compound & space group & case & experiment & method & remark & result \\
\hline
trigonal Ge$_2$SiSn & P3m1 & - & - & DFT (PBEsol) & - & unit cell dimension a 4.104 angstrom; c-axis lattice parameter 6.808 angstrom; density 4.885 g/cm3; nearest-neighbor distance averaged over all atoms 2.498 angstrom; minimum interatomic distance excluding H atoms 2.469 angstrom \\
InSb & - & (110) film, about 9 Å thick, with N for the outermost Sb & - & DFT-LDA & - & WF 4.79 eV \\
orthorhombic NbSbTe$_4$ & Pmn2$_1$ & 2D form, 2 layers & - & DFT (PBEsol) & - & DOS near E$_F$ (about ±0.2 eV) 0.543 states/eV per atom \\
HfZrSe2Te2 & Pm & - & - & DFT-LDA & doubtful: it includes the strain energy of another functional's geometry & heat of formation -1.10 eV atom⁻¹ \\
orthorhombic Pb$_5$SeTe$_4$ & Fmmm & $\mathrm{Ga_{Pb}}$ (next to 4 Se and 2 Te), 1 in 15 & - & vdW-DF-C09 & doubtful: it includes the strain energy of another functional's geometry & energy of substitution 0.99 eV \\
trigonal SSeTi & P3m1 & - & - & PBE+D3(BJ) & - & cell volume per atom 19.3 Å³/atom \\
wolframite-type manganese(II) molybdate & - & $\mathrm{Fe_{Mn}}$, 1 in 4 & - & DFT (PBE) & not the ground state; doubtful: it includes the strain energy of another functional's geometry & energy of substitution 1.29 eV \\
rhombohedral C$_2$HfSi(11$\bar{2}$0) & R3m & 9.9 Å film & - & DFT (PBEsol) & - & IP 3.78 eV \\
crocoite (lead(II) chromate) & - & (001) surface plane, 10.4 Å film & - & DFT (PBEsol) & doubtful & IP 7.34 eV \\
pyrite iridium ditelluride(001) & - & 13.1 Å film & IrTe2 (P-3m1): work function 5.3 eV (single crystal, (001) face, 298 K, photoemission secondary-electron edge) & vdW-DF-cx & - & WF 4.62 eV \\
monoclinic Ge$_3$N$_8$Si$_3$ & C2 & $\mathrm{V_{N}}^{0}$ (site 4 of 4), 28-atom cell, from the pure elements & - & PET-OMat-S (machine-learned potential) & - & E$_f$ 3.65 eV \\
monoclinic AsGa$_2$InP$_2$(010) & Cm & 6.0 Å film & - & DFT (PBEsol) & - & IP 5.22 eV \\
monoclinic Al$_4$AsP$_2$Sb & Cm & - & - & DFT (PBE) & - & cell volume per atom 23.7 Å³/atom \\
monoclinic GeN$_4$Si$_2$(010) & P2$_1$/m & 4.4 Å film & - & PBE+D3 & - & IP 5.82 eV \\
monoclinic AlGaN$_2$ & Cm & $\mathrm{Si_{Ga}}$ (site 1 of 3), 1 in 9 & - & DFT-LDA & doubtful: it includes the strain energy of another functional's geometry & energy of substitution 0.61 eV \\
CsCl-type FeTi(110) & - & 12.4 Å film & - & DFT (PBE) & doubtful & DOS near E$_F$ (about ±0.2 eV) 0.691 states/eV per atom \\
cubic RuSi$_2$ & Fm$\bar{3}$m & - & - & WC & - & DOS near E$_F$ (about ±0.4 eV) 0.634 states/eV per atom \\
CuO$_4$Sr$_2$ & - & (001)-cut slab, about 12 Å thick (on the ordered crystal's own axes) & - & DFT-LDA & - & calculated energy gap 0.00 eV \\
yttrium hypocarbide & - & (11$\bar{2}$0)-cut slab, about 7 Å thick & - & DFT-LDA & - & DOS near E$_F$ (about ±0.2 eV) 0.924 states/eV per atom \\
Cl$_6$Rb$_2$Sb & - & (111)-cut slab, about 12 Å thick & - & WC & - & calculated energy gap 0.00 eV \\
monoclinic hafnium titanate & P2/c & - & - & RPBE & - & calculated minimum direct band gap 2.897 eV \\
rhombohedral AlInO$_3$ & R3c & - & - & DFT (PBE) & - & bulk modulus 171 GPa \\
TaNb5N6 & Pmm2 & neutral N vacancy (site 2 of 4), 24-atom cell & - & DFT (PBEsol) & - & average nearest-neighbor outward relaxation at the defect site 0.015 angstrom; largest displacement magnitude among host-lattice atoms 0.015 angstrom \\
cubic potassium fluoride(001) & Fm$\bar{3}$m & 21.2 Å film & bulk KF (Fm-3m): band gap 10.9 eV & SCAN & - & calculated energy gap 6.08 eV \\